DFT results

With MACE-MPA-0 (machine-learned potential), we obtain for zirconium molybdenum germanide (Zr2MoGe2) (P4/mbm) (remark: without LO-TO splitting) a top zone-centre optical mode of 244 cm^-1.
Calculations on a neutral vacancy on the selenium sublattice in Cd3 Se2 Te1 (I-4m2) (pure-element reservoirs, 30-atom supercell) with r²SCAN yield a ΔEf of 3.1 eV.
With r²SCAN, we obtain for a (1 0 0)-oriented surface of cesium lithium cadmium telluride (CsLiCdTe2) (I-4m2) (film 4.6 angstroms in thickness) a surface energy per unit area of 0.3 J m-2.
With HSE, we obtain for a neutral vacancy on the magnesium sublattice (6-fold site) in C14 Laves phase BaMg2 (Ba-rich case, periodic cell with 36 atoms) (remark: doubtful: it includes the strain energy of another functional's geometry) a ΔEf of 0.9 eV.
With r²SCAN, we obtain for magnesium vanadium oxide (MgVO3) (Cmcm) a largest local magnetic moment (spin contribution) of 0.789 Bohr magnetons.
With r²SCAN, we obtain for a neutral sulfur-on-lithium antisite defect (site 2 of 2) in lithium molybdenum sulfide (LiMoS2) (P-1) (pure-element reservoirs, 32-atom supercell) a ΔEf of 3.6 eV.
With HSE12s, we obtain for a (0001) surface slab of Sc3Zr intermetallic (thickness ~8 Å, Lu replacing the outermost Sc atoms) a D(E) averaged from about 0.2 eV below to about 0.2 eV above EF of 1.171 states/eV per atom.
With GGA-PBEsol, we obtain for the (11-20) surface of Y2ScN3 (P-3m1) (10.0 Å film) an E_vac − E_VBM of 3.0 eV.
Calculations on a (1 1 0)-oriented surface of thorium nickel silicide (ThNiSi) (I4_1md) (film 4.3 angstroms in thickness) with GGA-PBEsol yield a conduction band minimum below the vacuum level of 3.3 eV.
Calculations on iron-site zirconium in L12 Ni3Fe (site fraction 1/8) with r²SCAN yield a D(E) averaged from about 0.4 eV below to about 0.4 eV above EF of 0.573 states/eV per atom, a spin polarisation near the Fermi level of -54.32 %, a net spin magnetic moment per cell of 37.74 Bohr magnetons and a largest local magnetic moment (spin contribution) of 3.298 Bohr magnetons.
With optB86b-vdW, we obtain for Zr5Sc3Pb8 (Cm) a D(E) averaged from about 0.4 eV below to about 0.4 eV above EF of 0.539 states/eV per atom.
With GGA-PBEsol, we obtain for a (100) surface slab of Hf2In5 intermetallic (thickness ~10 Å, Tl replacing the outermost In atoms) a work function φ of 3.8 eV.
With LAK, we obtain for germanium-site indium in Ag2 Ge1 S3 (Cmc2_1) (site fraction 1/6) (remark: doubtful: it includes the strain energy of another functional's geometry) a substitution energy of -0.2 eV.
Calculations on Ca2Rh3AlSi4 (P-4m2) with r2SCAN+SOC yield a D(E) averaged from about 0.4 eV below to about 0.4 eV above EF of 0.479 states/eV per atom.
With GGA-PBEsol, we obtain for the (11-20) surface of W2RuIr4Cu (P3m1) (5.5 Å film) a work function φ of 4.8 eV.
Calculations on neutral interstitial tellurium in ordered Cd0.5Zn0.5Se0.75Te0.25 (Pm) (32-atom host supercell) with r2SCAN+rVV10 yield a calculated maximum gap around the Fermi energy of 1.129 eV and a calculated E_LUMO − E_HOMO of 1.129 eV.
Calculations on magnesium titanium sulfide (MgTi4S8) (R-3m) with HSE yield a D(E) averaged from about 0.4 eV below to about 0.4 eV above EF of 0.357 states/eV per atom.
With r²SCAN, we obtain for a (11-20)-oriented surface of UAuSn intermetallic (P6_3/mmc) (film 10.0 angstroms in thickness) a magnetic moment per atom of 1.1 Bohr magnetons per atom.
With HSE, we obtain for a (1 0 0)-oriented surface of Y2Pt2In intermetallic (P4/mbm) (film 15.4 angstroms in thickness) a work function φ of 3.2 eV.
With HSE, we obtain for a (100) surface slab of Ca2Au2Al intermetallic (~15 Å thick, indexed on the ordered crystal's axes) a calculated band gap of 0.0 eV.
Calculations on a (1 0 0)-oriented surface of potassium thorium gold telluride (K2ThAu2Te4) (C2/m) (film 8.1 angstroms in thickness) with MS-B86bl (remark: doubtful: it includes the strain energy of another functional's geometry) yield a surface energy per unit area of 0.1 J m-2.
With LDA, we obtain for half-Heusler MnAuSb a D(E) averaged from about 0.4 eV below to about 0.4 eV above EF of 0.709 states/eV per atom, a spin polarisation near the Fermi level of -60.11 %, a largest local magnetic moment (spin contribution) of 3.918 Bohr magnetons, a magnetocrystalline anisotropy energy (positive for an easy axis) of 0.000 meV atom⁻¹, a Ku of 0.000 MJ/m³ and an orbital magnetic moment μL of the most magnetic species of 0.031 Bohr magnetons. Measurements on it find an ordered moment of 4.2 μB (for Mn).
With vdW-DF3-opt2, we obtain for a neutral Hg-on-Te antisite (site 4 of 6) in Hg7SeTe6 (Cm) (42-atom cell, from the pure elements) (remark: doubtful: it includes the strain energy of another functional's geometry) a ΔEf of 1.3 eV.
Calculations on a two-dimensional crystal of ordered W0.2Mo0.8SSe (Cm) (N = 2 layers) with SevenNet-0+D3(BJ) (machine-learned potential) yield a cleavage energy Ecl of 0.5 J m-2.
Calculations on neutral interstitial oxygen in ordered GaP0.25As0.5Sb0.25 (P-42m) (32-atom host supercell) with r²SCAN yield a calculated maximum gap around the Fermi energy of 0.664 eV and a calculated E_LUMO − E_HOMO of 0.664 eV.
With TASK, we obtain for a neutral vacancy on the calcium sublattice in Ca6 Ge1 O8 (Fm-3m) (30-atom host supercell) a net spin magnetic moment per cell of 2 Bohr magnetons and a largest local magnetic moment (spin contribution) of 0.336 Bohr magnetons.
Calculations on a (0 0 1)-oriented surface of cesium vanadium fluoride (Cs2VF4) (I4/mmm) (film 14.6 angstroms in thickness) with GGA-PBEsol (remark: not the ground state) yield a work function φ of 1.4 eV.
Calculations on zirconium at a substitutional site in gold (site fraction 1/27) with vdW-DF2 yield a D(E) averaged from about 0.4 eV below to about 0.4 eV above EF of 0.393 states/eV per atom.
Calculations on a (0 1 0)-oriented surface of Fe2Pt2Pd5 intermetallic (C2/m) (film 3.8 angstroms in thickness) with GGA-PBEsol yield a magnetic moment per atom of 1.0 Bohr magnetons per atom.
Calculations on A15 Ti3Au with WC yield a D(E) averaged from about 0.4 eV below to about 0.4 eV above EF of 1.125 states/eV per atom.
Calculations on indium-site magnesium in L21 HfAu2In (site fraction 1/8) with r2SCAN+SOC (remark: doubtful: it includes the strain energy of another functional's geometry) yield a substitution energy of -1.1 eV.
Calculations on a sheet of SrHI with N12 yield an E_vac − E_VBM of 6.2 eV.